formula  space group  theory  V/N [A^3/atom]  experiment
YHfTaO6  No. 149  r²SCANh  13.1  -
Sc2Si4O11  C2/c  HSEsol  11.1  -
MgZn7O8  No. 156  DFT (r2SCAN)  11.8  -
Li6Pd5As  P-62m  DFT (r2SCAN)  13.9  -
NaTiO2  No. 227  DFT (r2SCAN)  10.6  -
Zr4TaN7  C2/m  hybrid DFT (HSE06)  11.7  -
InSiSe3  C2/m  r²SCAN+rVV10  25.1  -
RuIr2ZnGa2Ge2  No. 34  DFT-PBEsol  14.8  -
SrO2  Cmce  rev-vdW-DF2  14.6  SrO2 (I4/mmm): volume 13.76 Å³/atom (diffraction)
bixbyite-type Zr2ON2  No. 73  DFT (r2SCAN)  13.0  -
K2MgSiO4  Pca21  r²SCAN+rVV10  14.3  -
CuAl3Sb2Te2  No. 26  DFT (r2SCAN)  28.4  -